DFT results

Calculations on a sheet of ordered Hf0.5Zr0.5SnN2Cl2 with HSE06 yield an ionisation energy of 7.8 eV.
With vdW-DF-C09, we obtain for a (0001)-oriented surface of hexagonal diamond tin (space group P63/mmc) (H-terminated 7.6 Å slab) an ionisation energy of 4.7 eV.
Calculations on a (11-20)-oriented surface of LiNa2SbO4 (space group P-6m2) (film 3.6 angstroms in thickness) with MACE-MPA-0 (machine-learned potential) yield a surface energy per unit area of 0.2 J m-2.
Calculations on a sheet of SnO (space group Pmn21) (3 layers) with LDA yield an ionisation energy of 5.3 eV. As measured, SnO (P4/nmm) has an ionisation energy of 4.65 eV (film, p-type, measured in air, photoelectron spectroscopy in air).
With PBEsol+D3(BJ), we obtain for ordered In0.5Ga0.5Te0.5Se0.25S0.25 (space group Cm) a calculated energy band gap of 0.3 eV.
Calculations on zinc-blende cadmium(II) sulfide with PBE yield an a-axis lattice constant of 5.936 Å, a ρ_calc of 4.588 g/cc, an average nearest-neighbour interatomic distance of 2.570 Å and a shortest interatomic distance of 2.570 Å. In experiments on CdS (F-43m), a = 5.832 Å (X-ray diffraction) and the density is 4.82 g/cm³ (cubic).
With PBEsol, we obtain for neutral antisite Si on the Sn sublattice (Si_Sn) in ordered Si0.5Ge0.25Sn0.25 (space group P3m1) (36-atom simulation cell) an average nearest-neighbor outward relaxation at the defect site of -0.170 Å and a largest displacement magnitude among host-lattice atoms of 0.174 Å.
Calculations on In substituting for Ga in ThGa2 (space group I41/amd) (under +1.6% of biaxial strain in the (001) plane, 1 in 20) with PBEsol yield an a-axis lattice constant of 4.278 Å, a c-axis length of 14.53 Å, an average of the 3 shortest interatomic distances from the doping site of 2.543 Å and a per-atom volume change ΔV/V_0 of 0.722 %.
Calculations on Cu substituting for Al (Cu_Al) (6-fold site) in Al2GaCo2 (space group P3m1) (1 in every 12 substituted) with LDA (remark: doubtful: it includes the strain energy of another functional's geometry) yield a substitutional energy of 1.6 eV.
Calculations on CoFeB (space group Ima2) with PET-OMat-S (machine-learned potential) yield an incompressibility of 243 GPa.
Calculations on ordered Hf0.75Zr0.25 (space group P-6m2) with PBE yield an incompressibility of 106 GPa.
With PBEsol, we obtain for neutral antisite Ga on the Mg sublattice (Ga_Mg) in Ga2MgGeN4 (space group Pmm2) (pure-element reservoirs, 32-atom supercell) a ΔE_f of 1.5 eV.